## Al₁₆Ru₇Zr₆ (Fm3̄m, #225)
r2SCAN meta-GGA results
energy of formation: -0.7 eV per atom

## Ag₂₄Cu₂₃P (P4mm, #99), no spin
r2SCAN meta-GGA results
energy of formation: 0.0 eV per atom

## LaBa₂AsO₆ (Fm3̄m, #225)
DFT (PBEsol) results
energy of formation: -2.6 eV per atom

## Ga₃Fe₅Ge₂ (P4/mmm, #123)
r2SCAN meta-GGA results
energy of formation: 0.1 eV per atom

## PdGd (Pm3̄m, #221)
r2SCAN meta-GGA results
energy of formation: -0.8 eV per atom
experiment: PdGd (Cmcm): formation enthalpy -165.2 kJ/mol (powder, direct synthesis calorimetry)

## VIn₂O₅ (Pna2₁, #33)
r2SCAN+U results
energy of formation: -2.1 eV per atom

## AuCu II
r2SCAN meta-GGA results
energy of formation: -0.1 eV per atom
experiment: AuCu (phase not stated): formation enthalpy -4.46 kcal/mol (298.15 K)

## ZrHf₄N₅ (R3̄m, #166)
r2SCAN meta-GGA results
energy of formation: -1.8 eV per atom